At the HSE06 level, Bi2Mo2O7(TeO3)2 (P-1) shows a calculated energy band gap of 3.81 eV.
According to r2SCAN, YAg3Sc2S6 (C2/m) has a calculated energy band gap of 1.93 eV.
At the HSE06 level, Ba2OSe (Pmn2_1) shows a calculated energy band gap of 2.90 eV.
At the r2SCAN level, MgCuAu2 (Fm-3m) shows a calculated energy band gap of 0.00 eV.
According to HSE06, LaAs5 (P2_1/m) has a calculated energy band gap of 0.44 eV.
According to HSE06, Ta4Co5Sb5 (I-4) has a calculated energy band gap of 1.52 eV.
At the HSE06 level, Ra2Cu2PuS5 (C2/m) shows a calculated energy band gap of 0.65 eV.
Experiment gives HgIn2Te4 (I-4) a band gap of 0.86 eV. According to GW (G₀W₀@r²SCAN), defect chalcopyrite HgIn2Te4 has a calculated energy band gap of 1.45 eV.
In the lab, SiO2 (α-quartz, P3121) shows a band gap of 8.9 eV. At the HSE06 level, silicon dioxide (Ia-3d) shows a calculated energy band gap of 7.59 eV.
At the r2SCAN level, SrNdIO6 (P-31c) (remark: 4f levels left out) shows a calculated energy band gap of 3.35 eV.
At the HSE06 level, Rb3Ca2SnCl9 (P-3m1) shows a calculated energy band gap of 4.63 eV.
According to r2SCAN, Sr2PtAg3 (Cm) has a calculated energy band gap of 0.00 eV.